First-principles data

compound; symmetry; case; experiment; theory; remark; top zone-centre optical mode [1/cm]
NaPbIrH6; #156; -; -; GGA-PBEsol; without LO-TO splitting; 2018
Ba3PdAs4; #71; -; -; PET-OMAD-S (machine-learned potential); without LO-TO splitting; 232
MgAgZn2; #139; -; -; GGA-PBEsol; without LO-TO splitting; 254
RbHgF; #129; -; -; PET-MAD-S 1.6 (machine-learned potential); without LO-TO splitting; 195
stannite-type Cu2HgSnS4; -; -; -; PET-OMAD-S (machine-learned potential); without LO-TO splitting; 331
La2O3; Pnma; -; La2O3 (P-3m1): highest zone-centre phonon = 408 cm⁻¹ (single crystal, Raman spectroscopy); GGA-PBEsol; without LO-TO splitting; 529
NaInS2; #156; -; NaInS2 (rhombohedral layered, R-3m): highest zone-centre phonon = 293 cm⁻¹ (film, 300 K, Raman); PET-MAD-S 1.6 (machine-learned potential); without LO-TO splitting; 305
CuAu-type NbIr; -; -1.6% biaxial strain parallel to (110); -; PET-OMAD-S (machine-learned potential); without LO-TO splitting; 213
LiBa4B3N6; #229; -; -; r²SCAN; without LO-TO splitting; 1647
Li2MgCdN2; #160; -; -; PET-OMat-S (machine-learned potential); without LO-TO splitting; 520
Ba2ScTiO6; Fm-3m; -; -; GGA-PBEsol; without LO-TO splitting; 727
CdMg3Se4; Pmm2; -; -; GGA-PBEsol; without LO-TO splitting; 306
In2Al3N3P2; #160; fixed Ga2Al3N3P2 cell; -; GGA-PBEsol; without LO-TO splitting; 780
Pd4SnBi; #216; -; -; HISS; without LO-TO splitting; 283
Ti3ReNi2; P4/mmm; +3% uniaxial strain along [100]; -; HSE; without LO-TO splitting; 337
Zr2CAs; #160; -; -; PET-MAD-S 1.6 (machine-learned potential); without LO-TO splitting; 498